Ag2Al2Te3S (space group C2) / r2SCAN+rVV10 / net magnetic moment μ: 0.00 μB/atom
MgCoS₂ (space group No. 8) / r2SCAN+rVV10 / V/N: 17.5 Å³ per atom
Cd8Ru3Nb5O28 (space group C2) / HSE / theoretical Eg^dir: 1.95 eV
yttrium zirconate (space group No. 2) / HSE / theoretical Eg^dir: 5.21 eV / theoretical Eg^SOC: 4.97 eV
Tm4LuOsTe4 (space group Cm) / r2SCAN+rVV10 (remark: 4f moments left out; the magnetic order is undecided) / net magnetic moment μ: 0.09 μB/atom
Ru3B4 (space group P63/mmc) / the RPA on formation and cohesion (on r2SCAN's orbitals) / E_f (RPA): -0.31 eV per atom / RPA cohesive energy: 6.33 eV per atom
Ge2Si (space group P-1) / r²SCAN / ρ_calc: 4.39 g/cc / decomposition energy ΔEd (compound minus competing phases): 7 meV/atom / E_coh per atom: 4.14 eV per atom
Ba₂Fe₃O₆(O₂) (space group No. 121) / HSE / heat of formation: -1.97 eV per atom
KCuS (space group No. 194) / r2SCAN+rVV10 / heat of formation: -0.84 eV per atom
yttrium phosphate (space group No. 62) / DD-r2SCANH with spin-orbit coupling / offset of the lowest direct gap above the band gap computed with DD-r²SCANH: 0.06 eV
AlNbMoO7 (space group P21/c) / r2SCAN+rVV10 / net magnetic moment μ: 0.00 μB/atom
CaNi₂Si₂ (space group No. 139), (103) surface plane, spin polarization neglected / r²SCAN / E_surf: 1.28 J m-2
C6H2O2N4Se9S2 (space group C2), (10-1) surface / r2SCAN+rVV10 (remark: perhaps lowered by a distortion) / E_surf: 0.19 J m-2
YNb₃O₆ (space group No. 155) / r²SCAN / theoretical energy band gap: 1.54 eV
dysprosium vanadate (space group No. 141) / r2SCAN, harmonic / min ω_opt(Γ) (r2SCAN, < 0 if imaginary): 92 1/cm / highest q = 0 phonon frequency from the analytic part of the r2SCAN dynamical matrix: 918 1/cm / lowest r2SCAN vibrational frequency among modes that double the unit cell (negative for an imaginary mode): 51 1/cm / r²SCAN minimum phonon frequency (negative if imaginary, otherwise set to 0): 0 1/cm / highest phonon frequency calculated with r2SCAN: 974 1/cm / mode-averaged phonon frequency ω_avg from the r2SCAN meta-GGA: 386 1/cm; vs measured: highest zone-centre phonon 889 cm⁻¹ (Raman)
Cs₁₅Au₁₆ (space group No. 25) / r²SCAN / ρ_calc: 6.70 g/cc / decomposition energy ΔEd (compound minus competing phases): 48 meV/atom / E_coh per atom: 2.41 eV per atom / electronic DOS g(EF): 0.21 per eV per atom